First-principles data

We ran LDA on an ultrathin sheet of InGaSSe (space group No. 160) (2-layer) (remark: doubtful) and found that its ionization potential (IP) is 5.37 eV.

We ran LDA on an ultrathin sheet of 3R-MoSSe (thickness 1 layer) (remark: doubtful) and found that its ionization potential (IP) is 6.29 eV.

When the (100) surface plane of InGaP$_2$ (space group No. 31) (t$_{film}$ = 10.0 Å) is calculated with r2SCAN+D3(BJ), the ionization potential (IP) is 5.50 eV.

When the (110) surface of α-CsCl (space group Pm-3m) (23.0 Å film) is calculated with PBE, the ionization potential (IP) is 5.06 eV. Measurements on CsCl (Pm-3m) find an ionisation energy of 7.71 eV (photoelectric threshold).

When the (11-20) surface of ScTlS2 (space group P63/mmc) (5.6 Å film) is calculated with PBEsol, the ionization potential (IP) is 4.49 eV.

We ran PBEsol on the (010) surface plane of GeSiO$_4$ (space group No. 65) (t$_{film}$ = 12.2 Å) and found that its ionization potential (IP) is 7.81 eV.

When the (110) surface plane of zinc-blende SiGe (slab thickness 3.9 Å, H-passivated) is calculated with PBE0@PBE, the ionization potential (IP) is 5.71 eV.

When the (010) surface plane of SrCaZn$_4$P$_4$ (space group No. 12) (t$_{film}$ = 8.0 Å) is calculated with r2SCAN, the ionization potential (IP) is 4.18 eV.

We ran PBEsol on the (11$\bar{2}$0) surface plane of Al$_2$PAs (space group No. 160) (t$_{film}$ = 7.9 Å) and found that its ionization potential (IP) is 5.57 eV.

When a slab model of the (100) surface of Ga$_2$PAs (film thickness ca. 8 Å, Miller–Bravais indices {11-20} in the hexagonal parent, Sb substitution at the outermost As positions) is calculated with TPSS, the ionization potential (IP) is 5.17 eV.

When the (110) surface plane of ZnTe (t$_{film}$ = 15.3 Å) is calculated with PBE, the ionization potential (IP) is 5.17 eV. Experimentally, it has an ionisation energy of 5.76 eV ((110) face).

When an ultrathin sheet of VReSe$_4$ is calculated with LDA, the ionization potential (IP) is 5.44 eV.